Simulation summary

Ta4Sn4BaO15 (Cm) by DFT (r2SCAN) → density 6.97 g/cm^3, formation energy with respect to competing phases 95 meV atom⁻¹, energy of cohesion 6.24 eV atom⁻¹
Na3BF6 (Fm-3m) by r²SCAN+rVV10 → lowest zone-center optical phonon frequency -117 cm⁻¹, max. Gamma-point phonon frequency (incl. LO/TO splitting) 747 cm⁻¹
MoSnO2F4 (P-42_1m) by DFT (r2SCAN) → density 3.91 g/cm^3, formation energy with respect to competing phases 124 meV atom⁻¹, energy of cohesion 4.62 eV atom⁻¹
Sn2SeCl2 (P-3m1) by r²SCAN+rVV10, averaged at 300 K → mean hole effective mass m_h* 0.69 m_e
dolomite-type BaTi(BO3)2 (R-3) by DFT (r2SCAN) → cell volume per atom 12.0 Å³ per atom; vs experiment: volume 11.92 Å³/atom (diffraction)
K2NbMo5S6 (Pm) by r²SCAN+rVV10 → density 4.78 g/cm^3, formation energy with respect to competing phases 63 meV atom⁻¹, energy of cohesion 5.02 eV atom⁻¹, N(E_F) 0.22 per eV per atom
WNbCN (Pmm2) by DFT (r2SCAN) → density 11.80 g/cm^3, formation energy with respect to competing phases 58 meV atom⁻¹, energy of cohesion 7.40 eV atom⁻¹, N(E_F) 0.11 per eV per atom
TaI2ClF6 (Cc) by rev-vdW-DF2 → cell volume per atom 23.9 Å³ per atom
BAsO3 (Cc) by r²SCAN, of the electrons alone, at long wavelengths → real part of the refractive index 1.773, birefringence magnitude 0.048
GaPdLi (Pnma) by DFT (r2SCAN) → formation energy per atom -0.61 eV atom⁻¹
GaAuO3 (Pmma) by hybrid DFT (HSE06) → calculated bandgap 2.73 eV
SnCaP2Se6 (R3) by r²SCAN, of the electrons alone, at long wavelengths → real part of the refractive index 2.612, birefringence magnitude 0.674